Computed values

Compound; Space group; System; Functional; Mean atomic volume [Å^3/atom]; experiment
A15 SiV₃; -; spin-restricted; r2SCAN; 12.8; SiV3 (Pm-3n): volume = 13.24 Å³/atom (diffraction)
Cr(OH)F2·H2O; P21; -; r²SCAN+U+rVV10; 9.0; -
BC₃Li; Pmma; -; r2SCAN; 8.6; -
AgMnSe2; I-42d; -; r²SCAN+rVV10; 24.6; -
P₂Pd₃S₈; P3̄m1; -; r2SCAN; 24.3; volume = 22.54 Å³/atom (diffraction)
I₃KV; Fddd; -; r²SCAN+U+rVV10; 38.5; -
CPZr₃; Cmcm; -; r2SCAN; 16.7; -
F₆H₆O₂P₄; C2; -; r²SCAN+rVV10; 12.4; -
RbMnCrS2; Cccm; -; r2SCAN; 22.2; -
Na2BeSnS4; I-42m; -; r²SCAN+rVV10; 19.6; -
FeB-type CuLa; -; -; r2SCAN; 24.6; -
BaSb2O4; Pbcn; -; r²SCAN+rVV10; 17.4; -
ReTaW₂; Pnma; -; PBE; 16.3; -
GaMgPd₂; Fm3̄m; -; PBE; 15.4; -
CsCu₃O₂; P3̄m1; -; r2SCAN; 21.0; volume = 21.65 Å³/atom (diffraction)
AsLaMnO₆; P312; -; r2SCAN; 12.2; -
vacancy-ordered double perovskite Rb2PdBr6; Fm-3m; -; r²SCAN+rVV10; 30.5; volume = 27.94 Å³/atom (diffraction)
AsCsPb; C2/m; -; r²SCAN+rVV10; 39.1; -
A-type La₂O₃; -; -; r²SCAN+rVV10; 16.2; La2O3 (Ia-3): volume = 18.62 Å³/atom (diffraction)
M'-EuO₄Ta; -; -; r2SCAN; 12.7; -
Rh₄ScZn₃; Im3̄m; -; r2SCAN; 14.0; -
Nb₉Os₃Ru₄; Pm3̄m; -; PBE; 16.3; -
Na₄O₃Rb₂; P3̄m1; -; r²SCAN+U; 19.1; -
Mg2I2O9; Cm; -; r2SCAN; 12.3; -